Formula & Symmetry & Functional & Result & measured \\
\hline
FePdBe$_{2}$ & I4/mmm & r²SCAN & ρ$_{calc}$ 7.07 g/cm3; energy above the lowest-energy combination of other phases 149 meV/atom; cohesive energy (E$_{coh}$) 4.32 eV atom⁻¹; total density of states (TDOS) at E$_{F}$ 0.25 per eV per atom & - \\
IrAsSe & P213 & r2SCAN+rVV10 & net magnetization 0.00 Bohr magnetons per atom & - \\
KAgNb2O6 & R3 & r²SCAN & ρ$_{calc}$ 5.60 g/cm3; energy above the lowest-energy combination of other phases 18 meV/atom; cohesive energy (E$_{coh}$) 5.78 eV atom⁻¹ & - \\
1T-PtTe$_{2}$ & - & r²SCAN & E$_{form}$ -0.43 eV atom⁻¹ & formation enthalpy = -81 kJ/mol (powder, 298.15 K, calorimetry) \\